trigonal Co2AlSi2 (No. 164) was studied in hybrid DFT (HSE06), where its average DOS within approximately ±0.4 eV of the Fermi level equals 0.244 states/eV per atom.

Within DFT-PBEsol, a neutral Ta-site vacancy (site 2 of 3) in trigonal Ta5NbC6 (No. 164) (48-atom cell, from the pure elements) (remark: doubtful) is found to have an energy of formation of 4.60 eV.

Within SOGGA, orthorhombic MoPt2Ge3 (No. 26) (remark: doubtful: it includes the strain energy of another functional's geometry) is found to have a heat of formation of -0.46 eV/atom.

Within PET-MAD-S 1.6 (machine-learned potential), monoclinic Sr5N2SeS (No. 8) is found to have a G_Hill of 26.41 GPa, an aggregate Young's modulus Y (VRH) of 67.22 GPa, a highest Γ-point phonon frequency of the simulation cell of 369.8 cm^-1, a mixing energy relative to Sr5N2S2 and Sr5N2Se2 in the C2/m structure of 2.701 meV per atom, a νH of 0.272 and a vL (polycrystal) of 4.529 km/s.

A thin (10-11)-oriented layer of AlP3 (about 10 Å thick, with Ga for the outermost Al) was studied in DFT (r2SCAN), where its VBM depth below vacuum equals 4.78 eV.

Within N12, an Ir dopant on a Co site in trigonal CoSi4 (No. 152) (1 in 6) is found to have an average DOS within approximately ±0.4 eV of the Fermi level of 0.260 states/eV per atom.

Within DFT (r2SCAN), a (100)-oriented tetragonal CrAu8 surface (No. 139) (8.6 Å film) is found to have a surface energy σ of 1.10 J/m^2.

Within MGGAC, an Al dopant on a Te site (site 1 of 5) in rhombohedral Ga7Te10 (No. 155) (1 in 20) is found to have a calculated largest gap near EF of 1.148 eV and a calculated highest occupied to lowest unoccupied eigenvalue gap of 0.000 eV.

Cd substituting for Co (12-fold site) in Co4N (Pm-3m) (1 in 32) was studied in DFT (r2SCAN) (remark: doubtful), where its M_tot per cell equals 51.73 Bohr magnetons.

Within DFT-PBEsol, W substituting for Mo in Nb4MoSi3 (C2/c) (1 in 4) is found to have an average DOS within approximately ±0.4 eV of the Fermi level of 0.577 states/eV per atom.

a (001)-oriented triclinic ZnTiO3 surface (No. 2) (10.0 Å film) was studied in optB86b-vdW, where its electron affinity (EA) equals 4.44 eV.

Within DFT (LDA), the neutral H interstitial in rhombohedral LaY4Se5 (No. 166) (30-atom cell) is found to have an average DOS within approximately ±0.4 eV of the Fermi level of 0.461 states/eV per atom.

Within hybrid DFT (HSE06), orthorhombic Bi2S2Se (No. 71) is found to have a calculated band gap Eg of 1.18 eV.

Within DFT (r2SCAN), monoclinic La2Cu2AsP (No. 12) is found to have a heat of formation of -1.11 eV/atom.

GeSb4Se4 (P-3m1) was studied in r2SCAN+rVV10, where its heat of formation equals -0.18 eV/atom.

A neutral Se-site vacancy (site 2 of 3) in monoclinic CsAgPSe3 (No. 14) (24-atom cell, from the pure elements) was studied in LAK (remark: doubtful: it includes the strain energy of another functional's geometry), where its energy of formation equals 0.99 eV.

Within MS0, a (110)-oriented cubic NaLi2Sb surface (No. 225) (7.2 Å film) is found to have an electron affinity (EA) of 3.17 eV.

A neutral Ga-site vacancy (site 1 of 5) in monoclinic ordered Ga0.625Al0.375P (No. 8) (32-atom cell) was studied in DFT (r2SCAN), where its mean outward relaxation of the nearest neighbours around the defect equals -0.010 Å and its max. displacement of host atoms equals 0.029 Å.

a (010)-oriented orthorhombic Ca2CdAsBi surface (No. 36) (8.1 Å film) was studied in HISS, where its calculated band gap Eg equals 1.21 eV.

Within SevenNet-l3i5 (machine-learned potential), W2ReMoSn2 (Cmcm) is found to have an aggregate shear-wave velocity VS of 1.638 km/s and a θD^el of 205.1 K.

Within DFT-PBEsol, a neutral In-on-Y antisite in Y3PdIn5 (P31m) (27-atom cell) is found to have an average DOS within approximately ±0.4 eV of the Fermi level of 0.382 states/eV per atom.

trigonal La3Rh9B2Ge (No. 164) was studied in MACE-MPA-0 (machine-learned potential), where its second-order elastic constant C11 equals 156.8 GPa, its second-order elastic constant C12 equals 124.4 GPa, its second-order elastic constant C13 equals 140.3 GPa, its second-order elastic constant C33 equals 155.1 GPa and its second-order elastic constant C44 equals 49.94 GPa.

TaNbNi (Fddd) was studied in MVS, where its average DOS within approximately ±0.4 eV of the Fermi level equals 0.998 states/eV per atom.

Within DFT-PBEsol, the (110) surface of VNi2Al (P4/mmm) (3.7 Å film) is found to have an average DOS within approximately ±0.2 eV of the Fermi level of 1.074 states/eV per atom, a spin polarisation in the vicinity of the Fermi level of 6.57 % and a largest on-site spin moment of 0.575 Bohr magnetons.

Within r2SCAN+rVV10, the (010) surface of Hf2N2O (P21/m) (5.1 Å film) is found to have a surface energy σ of 2.41 J/m^2.

Within PBEsol+DMFT, a (10-10)-oriented trigonal FeCo5 surface (No. 164) (6.8 Å film) (remark: doubtful: the cells may differ in a second way, such as a distortion that only some of them made, so their differences needn't come from the stated change) is found to have a largest persistent d-electron local moment in the paramagnet of 1.776 Bohr magnetons and a largest instantaneous d-shell magnetic moment of 2.367 Bohr magnetons.

Within BLYP+D3, a neutral P-site vacancy (site 1 of 3) in monoclinic ordered AlP0.5As0.5 (No. 5) (36-atom cell, from the pure elements) (remark: doubtful: it includes the strain energy of another functional's geometry) is found to have an energy of formation of 4.45 eV.

Within hybrid DFT (HSE06), a neutral Ga-site vacancy (site 2 of 3) in tetragonal Ba2PdAu3Ga4 (No. 115) (30-atom cell) is found to have an average DOS within approximately ±0.4 eV of the Fermi level of 0.472 states/eV per atom.

When bulk LaBr3 (P63/m) is measured, the optical gap is 5.4 eV (10 K, synchrotron luminescence excitation spectra). a (0001)-oriented hexagonal LaBr3 surface (20.0 Å film) was studied in sX-LDA, where its calculated lowest direct bandgap equals 4.273 eV.

Within DFT-PBEsol, Pb substituting for Sn in Ba4CaAl5Sn (P-6m2) (1 in 4) is found to have a substitutional energy of 0.20 eV.

tetragonal La2O (No. 123) was studied in DFT (r2SCAN), where its average DOS within approximately ±0.4 eV of the Fermi level equals 0.872 states/eV per atom.

Within r2SCAN+rVV10, a (010)-oriented monoclinic Sr6S5Se surface (No. 12) (12.7 Å film) is found to have a surface energy σ of 1.05 J/m^2.